First-principles data

ordered In0.6Al0.4P0.4As0.6 (space group R3m) by SevenNet-l3i5 (machine-learned potential) -> volume 25.9 Å³ per atom
Ni3In (space group P63/mmc), uniaxial [1-100] strain of -2.4% by hybrid DFT (HSE06) (remark: doubtful: the cell isn't fully relaxed) -> volume 13.7 Å³ per atom
BeZnCd2Se4 (space group P-42m) by DFT-PBEsol -> volume 23.5 Å³ per atom
ordered In0.8Ga0.2P0.2Sb0.8 (space group R3m) by PET-OMAD-S (machine-learned potential) -> volume 31.4 Å³ per atom
ordered CdS0.75Se0.25 (space group I4/mmm), uniaxial [100] strain of +1% by r2SCAN-L -> volume 21.2 Å³ per atom
rhombohedral LaAlO3 by DFT (LDA) -> volume 10.5 Å³ per atom [lab value: volume 10.85 Å³/atom (diffraction)]
ordered Hf0.5Zr0.5MoGe (space group I4mm) by DFT-PBEsol -> volume 17.1 Å³ per atom
CuNbO3 (space group C2/m) by DFT (r2SCAN) -> volume 13.8 Å³ per atom [lab value: volume 13.54 Å³/atom (diffraction)]
CsRbSn2O3 (space group R-3m), -1.6% biaxial strain parallel to (10-10) by DFT-PBEsol -> volume 23.8 Å³ per atom
Ta3Pd2 (space group I4/mmm), -2% biaxial strain parallel to (001) by r2SCAN-L -> volume 16.7 Å³ per atom
SiC (space group P42/mnm), -2% uniaxial strain along [100] by DFT-PBEsol -> volume 10.7 Å³ per atom [lab value: unstrained SiC (R3m): volume 10.36 Å³/atom (diffraction)]
GaAl3AsSb3 (space group P3m1) by hybrid DFT (HSE06) -> volume 27.7 Å³ per atom
BaNi3 (space group R-3m), uniaxial [0001] strain of -1% by DFT (LDA) -> volume 17.8 Å³ per atom
BaCu2O2 (space group I41/amd) by TM -> volume 16.1 Å³ per atom [lab value: volume 16.48 Å³/atom (diffraction)]
Y3PdCu2 (space group P4/mmm) by mBEEF -> volume 21.2 Å³ per atom
Ag2GaBO4 (space group I-4), +0.75% biaxial strain in the (001) plane by hybrid DFT (HSE06) -> volume 11.3 Å³ per atom
ThNF (space group R-3m), +2.25% biaxial strain in the (0001) plane by hybrid DFT (HSE06) -> volume 16.0 Å³ per atom
Ag2CdSnSe2Te2 (space group Fmm2) by DFT-PBEsol -> volume 29.9 Å³ per atom
Al2O3 (space group R3m) by DFT-PBEsol -> volume 9.1 Å³ per atom [lab value: Al2O3 (R-3c): volume 8.47 Å³/atom (diffraction)]
CuIn2 (space group Fm-3m) by DFT (r2SCAN) -> volume 20.8 Å³ per atom
In2ZrF6 (space group P-3m1), -3.6% biaxial strain in the (0001) plane by r2SCAN+rVV10 -> volume 16.9 Å³ per atom
ScBiS3 (space group R3c), uniaxial [1-100] strain of -1.6% by hybrid DFT (HSE06) -> volume 23.8 Å³ per atom
wurtzite ZnO (space group P63mc), -0.75% biaxial strain parallel to (10-10) by Tersoff (force field) -> volume 11.7 Å³ per atom [lab value: unstrained ZnO (P63mc): volume 11.90 Å³/atom (293 K, diffraction)]
Mg7Ga (space group Fm-3m) by DFT (r2SCAN) -> volume 21.6 Å³ per atom
L10 VPt, +4.5% biaxial strain parallel to (100) by PET-OMat-S (machine-learned potential) -> volume 15.3 Å³ per atom [lab value: unstrained VPt (P4/mmm): volume 14.08 Å³/atom (diffraction)]
ordered SrMgAuSi1.5Ge0.5 (space group C2) by DFT-PBEsol -> volume 20.3 Å³ per atom
Co2NiAl (space group P4/mmm), at 3 GPa by hybrid DFT (HSE06) -> volume 11.5 Å³ per atom
ZnY2GeO6 (space group R-3) by hybrid DFT (HSE06) -> volume 11.2 Å³ per atom
Li2SnPbSe3 (space group Cm) by optB88-vdW -> volume 25.9 Å³ per atom
AgAl3As2Se2 (space group P-4m2) by WC -> volume 23.6 Å³ per atom
Mg3BN3 (space group P63/m) by AM05 -> volume 10.1 Å³ per atom [lab value: Mg3BN3 (P63/mmc): volume 12.46 Å³/atom (diffraction)]
K6O2S (space group P-31m), at 3 GPa by PET-OMat-S (machine-learned potential) -> volume 27.3 Å³ per atom